DFT results

HSE06 predicts that phosphorus on the sulfur site (site 1 of 6) in Cd5PbS6 (No. 6) (1 in 12) has a computed maximum bandgap in the neighbourhood of the Fermi energy of 1.329 eV, a computed HOMO-LUMO gap of 0.000 eV, a total magnetic moment per cell of 1 μ_B and a largest local spin magnetic moment μ_spin of 0.130 μ_B.
evGW0@r2SCAN predicts that a neutral O interstitial in Cs2PbCl6 (P-3) (27-atom cell) has a computed maximum bandgap in the neighbourhood of the Fermi energy of 3.365 eV and a computed HOMO-LUMO gap of 2.703 eV.
HISS predicts that arsenic on the phosphorus site (10-fold site) in Cu2RbCs3P2 (No. 6) (1 in 8) has a computed maximum bandgap in the neighbourhood of the Fermi energy of 1.719 eV and a computed HOMO-LUMO gap of 1.719 eV.
r2SCAN+D3(BJ)-ATM predicts that MgLi2GeTe4 (No. 82) has a computed maximum bandgap in the neighbourhood of the Fermi energy of 1.484 eV and a computed HOMO-LUMO gap of 1.484 eV.
HSE06 gives InCu4La (No. 216) a computed maximum bandgap in the neighbourhood of the Fermi energy of 0.425 eV and a computed HOMO-LUMO gap of 0.425 eV.
DD-RSH-CAM gives UNa2O4 (No. 55) a computed maximum bandgap in the neighbourhood of the Fermi energy of 6.018 eV and a computed HOMO-LUMO gap of 6.018 eV.
HISS gives a neutral fluorine vacancy (site 3 of 3) in InZnF5 (No. 15) (28-atom cell) a computed maximum bandgap in the neighbourhood of the Fermi energy of 3.983 eV, a computed HOMO-LUMO gap of 1.627 eV, a total magnetic moment per cell of 1 μ_B and a largest local spin magnetic moment μ_spin of 0.191 μ_B.
Measurements on In0.25Ga0.75N (alloy, wurtzite, P63mc) find a band gap of 2.71 eV (film, spectroscopic ellipsometry). PBEsol predicts that a neutral gallium-on-indium antisite in ordered In0.25Ga0.75N (No. 25) (32-atom cell) has a computed maximum bandgap in the neighbourhood of the Fermi energy of 0.960 eV and a computed HOMO-LUMO gap of 0.960 eV.
PBEsol gives Sc2YLa3O9 (No. 8) a computed maximum bandgap in the neighbourhood of the Fermi energy of 3.647 eV and a computed HOMO-LUMO gap of 3.647 eV.
As measured, MgSiO3 (enstatite, Pbca) has a band gap of 8.8 eV (300 K, normal-incidence specular reflectance). optB86b-vdW predicts that CaIrO3-type MgSiO3 has a computed maximum bandgap in the neighbourhood of the Fermi energy of 5.284 eV and a computed HOMO-LUMO gap of 5.284 eV.
HSE06 gives niobium on the selenium site in CuSeO4 (No. 15) (1 in 6) (remark: doubtful) a computed maximum bandgap in the neighbourhood of the Fermi energy of 2.655 eV.
Experimentally, undoped HfO2 (monoclinic, P21/c) has a band gap of 5.7 eV. DD-r2SCANH gives cobalt on the hafnium site in cotunnite HfO2 (12.5% Co) (remark: doubtful: the cells may be in different spin or electronic states, so their differences needn't come from the stated change) a computed maximum bandgap in the neighbourhood of the Fermi energy of 1.333 eV and a computed HOMO-LUMO gap of 0.938 eV.
HSE06+D3(BJ) predicts that a neutral bismuth-on-tellurium antisite (site 4 of 4) in BiTe2 (No. 12) (36-atom cell) has a computed maximum bandgap in the neighbourhood of the Fermi energy of 0.552 eV and a computed HOMO-LUMO gap of 0.000 eV.
r2SCAN gives a neutral gadolinium vacancy in GdCsS2 (No. 194) (32-atom cell) (remark: doubtful: the run may have ended in a false, metastable or unconverged electronic or spin state) a computed maximum bandgap in the neighbourhood of the Fermi energy of 2.013 eV.
OFR2 gives BaSO4 (No. 62) a computed maximum bandgap in the neighbourhood of the Fermi energy of 6.237 eV and a computed HOMO-LUMO gap of 6.237 eV.
HSE06 gives the neutral sulfur self-interstitial in CaSb2S4 (No. 1) (28-atom cell) a computed maximum bandgap in the neighbourhood of the Fermi energy of 1.764 eV and a computed HOMO-LUMO gap of 1.764 eV.